Calculations on the (100) surface of Rh5Pt2 [I4/mmm] (4.0 Å film) with PET-OMat-S (machine-learned potential) yield a surface energy of 2.20 J m⁻².
Calculations on the (100) surface of TiAgIn [C2/m, monoclinic] (14.3 Å film) with PBEsol+SOC (remark: doubtful) yield an electron work function of 4.11 eV.
Calculations on the (101) surface of MgY₅Sc₄ [P4/mmm, tetragonal] (10.2 Å film) with DFT-r2SCAN yield an electron work function of 3.20 eV.
Calculations on the (100) surface of Pd3Sn [I4/mmm] (4.1 Å film) with DFT-r2SCAN yield a surface energy of 1.41 J m⁻².
Calculations on V(Rh)⁰ in Zr₃IrRh₂Zn₃ [P31m, trigonal] (27-atom cell) with TASK yield a density of states within about 0.4 eV of the Fermi energy of 0.665 states/eV per atom.
Calculations on the (001) surface of elemental iron [Fm3̄m, cubic] (3.4 Å film) with DFT (LDA) (remark: doubtful) yield a highest spin magnetic moment among all atomic sites of 2.566 Bohr magnetons.
With DFT-HSE06, we obtain for the (110) surface of YZrZn₂ [P4/mmm, tetragonal] (9.6 Å film) an electron work function of 3.52 eV.
Calculations on FeAu₄ [I4/mmm, tetragonal] with PET-OMat-S (machine-learned potential) yield a frequency of the lowest Γ-point optical mode (negative values denote imaginary frequencies) of 41.68 cm⁻¹.
With DFT-r2SCAN, we obtain for the (11-20) surface of Al3B2As5 [R3m] (5.6 Å film) a calculated smallest valence-to-conduction band gap at the same k-point of 0.381 eV.
With B3PW91, we obtain for cubic caesium sodium bismuth chloride a calculated largest spacing between adjacent energy levels near the Fermi level of 5.092 eV and a calculated gap between the highest occupied and lowest unoccupied levels of 5.092 eV. When it is measured, the optical gap is 3.42 eV (UV-vis absorption).
With DFT-PBEsol, we obtain for the (112̄0) surface of SrYPt₂P₂ [P3̄m1, trigonal] (6.1 Å film) a surface energy of 1.39 J m⁻².
Calculations on S(Se) (next to 1 Pb and 5 Sn) in PbSn₃Se₄ [Cmmm, orthorhombic] (1 in 16) with DFT-HSE06 (remark: doubtful: it includes the strain energy of another functional's geometry) yield a substitutional energy of 0.14 eV.